DFT results

monoclinic GeSn2N4 in #11, +1.8% shear deformation between [100] and [010] by AM05 -> theoretical smallest direct gap 0.632 eV
YLuZr2O7 in Imma by DFT-r2SCAN -> theoretical smallest direct gap 3.152 eV
tetragonal ordered Zr0.75Hf0.25O2 in #123, at p = 6 GPa by GW (G0W0@PBE) -> theoretical smallest direct gap 4.901 eV
tetragonal AlIn2N3 in #119 by HSE03 -> theoretical smallest direct gap 1.219 eV
tetragonal PbTiSr2O6 in #87 by DFT-PBE -> theoretical smallest direct gap 1.826 eV
MgZnO2 in Pmn21, -0.5% biaxial strain in the (001) plane by PBE+D3(BJ) -> theoretical smallest direct gap 1.842 eV [experiment: MgZnO2 (alloy, P63mc): band gap 4.5 eV (film)]
monoclinic ordered Li0.25Na1.75O in #12 by DFT-PBEsol -> theoretical smallest direct gap 1.308 eV
BN, two-dimensional structure, both in-plane lattice constants changed by +1.6% by PW91 -> theoretical smallest direct gap 4.559 eV
MoTe2, two-dimensional structure by DFT-r2SCAN -> theoretical smallest direct gap 1.151 eV
cubic Ag3LiCl4 in #215, under biaxial strain of -3% in the (001) plane, other dimensions fixed by DFT-PBE -> theoretical smallest direct gap 1.946 eV
orthorhombic AlB7P8 in #25 by HSE06@PBE -> theoretical smallest direct gap 1.187 eV
AlN in F-43m by DFT-r2SCAN -> theoretical smallest direct gap 4.730 eV [experiment: AlN (F-43m): smallest direct gap 5.93 eV (film, spectroscopic ellipsometry)]